DFT results

Calculations on CdLi2S2 [P-3m1] with r2SCAN yield a density ρ of 3.65 g/cm3, a ΔE vs. competing phases of 44 meV/atom and an atomisation energy per atom of 3.21 eV/atom.
With r2SCAN, we obtain for GaPdDy [Pnma] an enthalpy of formation of -0.96 eV/atom.
With r2SCAN, we obtain for SnMgBa [P4/nmm] a Q_LSP (−ε′/ε″) at 633 nm of 0.00, a R(633 nm) of 52 %, a visible light transmission (VLT) at 10 nm film thickness of 21 %, a reflectivity difference ΔR between polarisations at λ = 633 nm of 1 points, an avg. imaginary dielectric constant from band-to-band transitions (800–2500 nm) of 5.4 and a ⟨σ_abs⟩/V over the 700–1350 nm band for a small sphere in H₂O of 1.9 μm² per μm³.
Calculations on OsPS [P2_1/c] with r2SCAN yield a cell volume per atom of 15.2 Å^3/atom.
Calculations on MnSbO4 [Cmmm] with r2SCAN+rVV10 yield a m*_DOS,e of 13.04 m0, an effective electron mass mn* in the direction of lowest mass of 3.10 m0, an electron effective mass in the heaviest direction of 19.54 m0, an energy separation to the next conduction band at the CBM of 1.21 eV, a m*_DOS,h of 10.77 m0 and a mh* along the lightest direction of 2.07 m0.
With isotropic Eliashberg theory in PBEsol, we obtain for Ti2Os [I4/mmm] a superconducting critical temperature Tc from the isotropic Eliashberg equations of 0.7 K.
With r2SCAN+rVV10, we obtain for NbO4Cl [Cc] a static dielectric constant of 21.6.
With HSE06, we obtain for Sn3O4 [Pccn] a theoretical smallest valence-to-conduction band separation at the same k-point of 2.74 eV.
Calculations on SnZnSc2 [Fm-3m] with r2SCAN (remark: the magnetic order is undecided) yield a max. atomic moment of 0.20 μB, a magnetic polarization J of 0.00 T, a magnitude of the spin polarisation of the Fermi-level density of states of 0.0 % and an energy gain of the FM state over the most stable alternative spin configuration of -3 meV per magnetic atom.
With r2SCAN, we obtain for TaScCd2O6 [P2_1/c] a magnetic moment of 0.00 μ_B/atom.
Calculations on Be3Nb2B [P-6m2] with r2SCAN yield an electron-phonon resistivity at 300 K of 14.3 uOhm cm.
With r2SCAN+rVV10, we obtain for KPO2Br2 [C2/c] an enthalpy of formation of -1.69 eV/atom.
Calculations on Li2AgSb [F-43m] with r2SCAN, of the electrons alone, at long wavelengths yield a refractive index of 3.928 and an optical birefringence of 0.000.
With rev-vdW-DF2, we obtain for SrBe2Br6 [C2/m] a density ρ of 3.85 g/cm3 and a ΔE vs. competing phases of 40 meV/atom.
With r2SCAN+D3, we obtain for Mg2NF [I41/amd] a cell volume per atom of 10.8 Å^3/atom. When it is measured, the volume is 11.00 Å³/atom (diffraction).
With optB86b-vdW, we obtain for Bi2PbPo2Te2 [R-3m] an enthalpy of formation of -0.25 eV/atom.
Calculations on ZrHfS [P-3m1] with r2SCAN yield an enthalpy of formation of -1.10 eV/atom.
Calculations on PtBaN [P4_2/mmc] with r2SCAN yield an enthalpy of formation of -0.77 eV/atom.
Calculations on RbSbS2 [C2/c] (gap: own, wavelength: 589, thickness: 500) with r2SCAN yield an optical birefringence at 589 nm of 1.009.
Calculations on tungstenite (WS2) [P6_3/mmc] with r2SCAN+D4 yield a theoretical difference between the minimum direct gap and the fundamental band gap of the freestanding monolayer of 0.00 eV, a monolayer ionization potential of 5.93 eV, a vacuum level difference across the freestanding monolayer of 0.00 eV, a theoretical band gap increase from bulk to freestanding monolayer of 0.78 eV and a 2D magnetization M2D of a freestanding layer of 0 μB per nm².
Calculations on NiYSi2 [Cmcm] (wavelength: 633, thickness: 10) with PBEsol yield a minimum plasma energy over polarizations of 4.02 eV, a R(633 nm) of 53 %, a Q_LSP (−ε′/ε″) at 633 nm of 0.00, a CIELAB L* of 76, a CIE a* of 3 and a yellowness (b*) of 1.
Calculations on ScWTcRu [F-43m] with r2SCAN yield a density ρ of 11.50 g/cm3, an atomisation energy per atom of 6.48 eV/atom and a density of states at the Fermi level of 0.207 per eV per atom.
With r2SCAN+rVV10, we obtain for Li2IrPt [R-3m] a plasma frequency maximized over polarization directions of 8.33 eV and a plasma frequency spread Δωp (max − min) of 7.21 eV.
Calculations on Os2BaAs2 [I4/mmm] with LDA yield a cell volume per atom of 20.5 Å^3/atom.